We ran r2SCAN+D3(BJ) on oxygen replacing nitrogen (site 1 of 9) in triclinic BiN9 [P-1] (1 of 36 replaced) and found that its substitutional energy is -0.19 eV. We ran r2SCAN on tetragonal HfCo4Ge6 (100) [I-42m] (9.2 Å slab) and found that its work function φ is 4.54 eV. When manganese replacing iridium in monoclinic Y2IrSi2 [C2/m] (1 of 6 replaced) is calculated with PBEsol, the DOS within ~0.4 eV of EF is 0.612 states/eV per atom. We ran PBEsol on monoclinic Pt4AuSn [P21/m] and found that its bulk modulus B0 is 226 GPa. We ran PBEsol on Sc7BiTe2Se2 [P1] (middle pair) and found that its DOS within ~0.4 eV of EF is 0.912 states/eV per atom. Experimentally, SrAg2Si2 (I4/mmm) has a = 4.383, c = 10.464 Å (X-ray powder diffraction). When tetragonal SrAg2Si2 [I4/mmm] is calculated with r2SCAN, the lattice parameter along the a axis is 4.388 Å and the c-axis length is 10.49 Å. When orthorhombic HfTa2TiSi2 [Pmc21] is calculated with HSE06, the transverse elastic wave velocity in the polycrystal is 3.542 km/s and the θD from the mean sound velocity is 458.5 K. When rhombohedral W7Cr6 (10-11) [R-3m] (4.1 Å slab) is calculated with HISS, the magnetization M is 1.47 μ_B/atom. When triclinic Y6NiBr10 [P-1] is calculated with PBEsol, the V/N is 30.1 Å³ per atom. When AuTe2Cl (Cmcm) is measured, the volume is 26.16 Å³/atom (diffraction). We ran rVV10 on triclinic AuTe2Cl [P1] and found that its V/N is 29.4 Å³ per atom. We ran PBEsol on tetragonal RbVN2 [I-42d] and found that its direction-averaged hole mass mh (harmonic mean) is 0.409 m0. We ran PBEsol+DMFT on barium replacing strontium in rhombohedral Sr3ScCrO6 [R-3c] (8.33% Ba substitution) (remark: not the ground state) and found that its maximum PM-phase persistent d-shell moment is 2.884 μ_B and its maximum instantaneous local moment of a d shell is 3.039 μ_B. We ran r2SCAN+rVV10 on the (11-20) surface of Cr2TaNbC4 [R-3m] (7.7 Å film) (remark: doubtful: it includes the strain energy of another functional's geometry) and found that its specific surface energy is 3.68 J/m2. When cubic RhAuCuZn (110) [F-43m] (4.3 Å slab) is calculated with HSE12s (remark: doubtful: it includes the strain energy of another functional's geometry), the specific surface energy is 1.33 J/m2. We ran HSE06 on carbon replacing nitrogen (3-fold site) in h-ditungsten trinitride (1 of 24 replaced) and found that its DOS within ~0.4 eV of EF is 0.265 states/eV per atom. When the (100) surface of Au6AgIn2 [P42/mnm] (4.4 Å film) is calculated with HSE06 (remark: doubtful: it includes the strain energy of another functional's geometry), the specific surface energy is 0.88 J/m2. When Ni substituting for Co in CoPtF6 [R-3] (1 in 4) is calculated with PBEsol+DMFT, the maximum PM-phase persistent d-shell moment is 2.893 μ_B and the maximum instantaneous local moment of a d shell is 2.915 μ_B. When Ti3VC2N2 [Cm] is calculated with TM, the DOS within ~0.4 eV of EF is 0.411 states/eV per atom. When Sb substituting for Bi (site 2 of 4) in GeBi4S7 [Cm] (1 in 12) is calculated with HSE06 (remark: doubtful: it includes the strain energy of another functional's geometry), the substitutional energy is 0.22 eV. When a neutral H interstitial in MgHgTe2 [P-4m2] (32-atom cell) is calculated with HSE06, the theoretical largest energy gap near the Fermi level is 1.289 eV and the theoretical HOMO-LUMO gap is 0.000 eV. When orthorhombic Y2AgSe (001) [Cmcm] (4.1 Å slab) is calculated with PBEsol, the DOS within ~0.2 eV of EF is 0.849 states/eV per atom. We ran AM05 on rhombohedral HgZn3Se2Te2 [R3m] (remark: doubtful: it includes the strain energy of another functional's geometry) and found that its E_form is -0.41 eV/atom. When rhombohedral Ta3W3Mo (11-20) [R3m] (4.5 Å slab) is calculated with HSE06 (remark: doubtful: it includes the strain energy of another functional's geometry), the specific surface energy is 3.14 J/m2. We ran r2SCAN on tetragonal CdZn4S4Se (100) [I-4m2] (7.8 Å slab) and found that its theoretical energy band gap is 2.45 eV. When trigonal AgCuAl3 (11-20) [P-3m1] (8.4 Å slab) is calculated with BLYP, the work function φ is 3.83 eV. We ran r2SCAN on tetragonal KAuC2 [P4/mmm] and found that its E_form is 0.07 eV/atom. We ran r2SCAN on tetragonal Mg5IrPd4 [P4/mmm] and found that its DOS within ~0.2 eV of EF is 0.282 states/eV per atom. We ran PBEsol on Fe5Ni3 [Cmmm] and found that its lattice parameter along the a axis is 6.948 Å, its b-axis length is 7.151 Å and its c-axis length is 3.493 Å. When barium replacing strontium in monoclinic Sr2ScBiO6 [P21/c] (1 of 8 replaced) is calculated with SevenNet-l3i5+D3(BJ) (machine-learned potential), the substitutional energy is 0.32 eV. When Hf2Ni2AlSb [I-42d] is calculated with PET-OMat-S (machine-learned potential), the bulk modulus B0 is 127 GPa. When nickel replacing platinum in rhombohedral Pt6Ga8Ge [R-3] (1 of 12 replaced) is calculated with PBEsol, the substitutional energy is 0.58 eV. When the (11-20) surface of Y2CuAs2 [P63/mmc] (4.1 Å film) is calculated with PBEsol, the work function φ is 3.73 eV.